Simulation summary

MgHg$_2$ZnTe$_4$ (P3m1) by PET-OMat-S+D3(BJ) (machine-learned potential) (remark: without LO-TO splitting) -> highest zone-center phonon 267 cm⁻¹
Sn2TaNbO7 (Cm), +3% uniaxial strain along [001] by r²SCAN -> static dielectric constant 27.4
HgTeSe$_2$ (C2/m) by r2SCAN+D3(BJ) -> volume 27.5 Å³ per atom
Sr4SSe3 (P4/mmm) by GW (G₀W₀@HSE06) -> computed smallest direct gap 4.089 eV
Zn4SeTe3 (R3m) by GGA-PBEsol (remark: doubtful) -> mean electronic relative permittivity 8.891, mean lattice thermal conductivity at 300 K 10.09 W/(m K), lattice thermal conductivity across the c axis at 300 K 10.31 W/(m K), lattice thermal conductivity along the c axis at 300 K 9.658 W/(m K), mean lattice thermal conductivity at 300 K with a single isotope of each element 10.45 W/(m K), long-wavelength refractive index (mean over directions) 2.982
Pb$_3$Zn$_2$Se$_5$ (R3m), (0001) in-plane biaxial strain of +2% by HSE -> computed smallest direct gap 1.261 eV
Mg$_3$Ca (Pm-3m) by r²SCAN -> volume 27.0 Å³ per atom
Co$_3$Nb$_2$O$_8$ (P-1) by PBEsol+DMFT -> largest lasting moment of a d shell in the paramagnet 2.843 μB, largest instantaneous moment of a d shell 2.875 μB
AgCd$_2$InO$_4$ (I-42m) by DFT-LDA -> lowest optical phonon at the zone centre (negative if imaginary) 32.49 cm⁻¹
WGa$_2$ (R-3m) by r2SCAN+SOC -> volume 16.5 Å³ per atom
Mg$_3$NiO$_4$ (Pm-3m) by r2SCAN+rVV10 -> magnetic moment 0.00 μB per atom
B2NP (P-4m2) by DFT-LDA -> hole mass (harmonic mean over directions) 0.319 m_e
Cs$_2$MnF$_5$ (P4/mmm) by HSE -> volume 22.4 Å³ per atom
orthorhombic ordered Cd0.5Hg0.5S0.25Se0.25Te0.5 (Amm2) by r²SCAN -> density 6.592 g/cm³, mean distance to the nearest neighbour 2.670 Å, lattice constant a 4.474 Å, lattice constant b 8.942 Å, lattice constant c 12.50 Å, mean distance from Hg to its 4 nearest neighbours 2.739 Å
CN2OS2 (P212121), at 2 GPa by GW (G₀W₀@PBEsol) -> computed smallest direct gap 4.395 eV
Zr$_4$CoCu (Cmmm) by DFT-LDA -> computed band gap 0.00 eV
Au2AgIn2Sn (P-4m2), -0.75% biaxial strain in the (001) plane by r2SCAN+SOC -> volume 22.9 Å³ per atom
Sc$_4$As$_3$S (Cmmm) by r²SCAN -> electron-phonon coupling constant λ 0.187, electrons' mean free path at 300 K 13.89 nm
LiRbKSb (F-43m) by HSE -> formation energy -0.20 eV per atom
InGaBAlAs$_4$ (Pm) by r²SCAN -> formation energy -0.20 eV per atom
Mn$_3$FeNi$_2$ (P4/mmm), (110) in-plane biaxial strain of +3% by r²SCAN (remark: without LO-TO splitting) -> highest zone-center phonon 290 cm⁻¹
Mg$_2$TiO$_4$ (Imma) by HSE (remark: without LO-TO splitting) -> highest zone-center phonon 832 cm⁻¹; vs observed: Mg2TiO4 (alloy, Fd-3m): highest zone-centre phonon = 728 cm⁻¹ (Raman spectroscopy)
Ti3Mn (Immm), at 6 GPa by r²SCAN -> longest distance from Ti to its first shell of neighbours 3.011 Å, change in volume -3.816 %
TaNi2 (Cmmm) by r²SCAN -> volume 12.8 Å³ per atom; vs observed: TaNi2 (I4/mmm): volume = 13.23 Å³/atom (diffraction)
LaPbSOCl (Pm) by SevenNet-0+D3(BJ) (machine-learned potential) (remark: doubtful: the cell and its end members may not have kept one structure) -> energy of mixing from LaPbO2Cl and LaPbS2Cl in the P21/m structure 22.87 meV/atom
Zr3Ir6Fe2Co (C2/m) by DFT-LDA (remark: doubtful: it includes the strain energy of another functional's geometry) -> formation energy -0.54 eV per atom
Pd2Zn3 (P-3m1) by r²SCAN -> density of states within about 0.2 eV of the Fermi level 0.348 states/eV per atom
zinc-blende MgSe (F-43m), -1.5% biaxial strain in the (001) plane by DFT-LDA -> energy relative to the unstrained cell 1.632 meV/atom, mean in-plane stress, positive in tension -0.683 GPa
Lu2BiTe (R-3m) by HSE -> computed band gap 0.00 eV
RuGa$_2$Al$_6$ (P-62m) by PET-OMat-S (machine-learned potential) -> volume 16.3 Å³ per atom
Zr$_2$CoSi$_2$ (C2/m), ε_[100] = -1%, uniaxial by AM05 -> density of states within about 0.2 eV of the Fermi level 0.711 states/eV per atom
MgB2GeN4 (I-42m), +2.4% uniaxial strain along [100], other dimensions held by r²SCAN (remark: without LO-TO splitting) -> highest zone-center phonon 918 cm⁻¹